[GGA-PBEsol] PbSnO3 (lead metastannate) (Pm-3m, cubic), fixed PbTiO3 cell: bulk modulus = 265 GPa
[MACE-MPA-0 (machine-learned potential)] Ba2LaNbO6 (Fm-3m): bulk modulus = 122 GPa
[GGA-PBE] zinc-blende CdS (F-43m): bulk modulus = 54 GPa [experiment: CdS (hexagonal, P63mc): bulk modulus 59 GPa (293 K, polycrystal average from single-crystal data)]
[SevenNet-0 (machine-learned potential)] InBi (F-43m): bulk modulus = 33 GPa
[MACE-MPA-0 (machine-learned potential)] TaSbO5 (Pm, monoclinic) (remark: doubtful): bulk modulus = 183 GPa
[MACE-MPA-0 (machine-learned potential)] AlIn4Sb5 (R3m, rhombohedral): bulk modulus = 42 GPa
[DFT-LDA] rock-salt hafnium nitride (Fm-3m, cubic): bulk modulus = 310 GPa [experiment: bulk modulus 306 GPa (rock salt, from single-crystal elastic constants)]
[PET-OMat-S (machine-learned potential)] SnMgSeTe (R3m, rhombohedral): bulk modulus = 40 GPa
[PET-MAD-S 1.6 (machine-learned potential)] Hf6CN5 (P-3m1, trigonal): bulk modulus = 226 GPa
[DFT-LDA] cinnabar-type HgSe (P3221): bulk modulus = 44 GPa [experiment: HgSe (F-43m): bulk modulus 53.8 GPa]
[SevenNet-l3i5 (machine-learned potential)] Ni5Pt3CoFe3 (Pmm2, orthorhombic): bulk modulus = 198 GPa
[MACE-MPA-0 (machine-learned potential)] MgSiO3 (magnesium metasilicate) (Cm, monoclinic): bulk modulus = 81 GPa [experiment: MgSiO3 (perovskite): bulk modulus 261 GPa (298 K, isothermal, converted from adiabatic, Brillouin spectroscopy)]
[MACE-MPA-0 (machine-learned potential)] wurtzite aluminum nitride (P63mc, hexagonal): bulk modulus = 176 GPa [experiment: bulk modulus 210.1 GPa (wurtzite, Brillouin scattering)]
[vdW-DF-cx] ZrS2 (zirconium disulfide) (P-3m1, trigonal): bulk modulus = 41 GPa [experiment: bulk modulus 32.7 GPa (powder, synchrotron XRD without pressure medium)]
[SevenNet-0 (machine-learned potential)] Ag2MgSiTe4 (Ama2, orthorhombic) (remark: doubtful: it relaxed to a cell whose proportions differ from the given one's by over 8%): bulk modulus = 38 GPa
[SevenNet-l3i5 (machine-learned potential)] rock-salt yttrium nitride: bulk modulus = 155 GPa
[GGA-PBE] Au (gold) (Fm-3m, cubic): bulk modulus = 141 GPa [experiment: bulk modulus 166 GPa (298 K)]
[PET-MAD-S 1.6 (machine-learned potential)] MoWP3As (Cm, monoclinic): bulk modulus = 155 GPa
[WC] hexagonal lithium antimonide: bulk modulus = 30 GPa
[GFN1-xTB (tight binding)] rhombohedral bismuth selenide: bulk modulus = 43 GPa [experiment: bulk modulus 53 GPa (rhombohedral tetradymite, 300 K, high-pressure powder XRD)]
[GGA-PBE] rock-salt YP (Fm-3m): bulk modulus = 86 GPa
[SevenNet-0 (machine-learned potential)] Al2ScYN4 (Fmmm, orthorhombic): bulk modulus = 214 GPa
[PET-OMat-S (machine-learned potential)] Al2Ga4P3Sb3 (Pm, monoclinic): bulk modulus = 57 GPa
[r2SCAN meta-GGA] Al4PAs2Sb (Pmm2, orthorhombic): bulk modulus = 73 GPa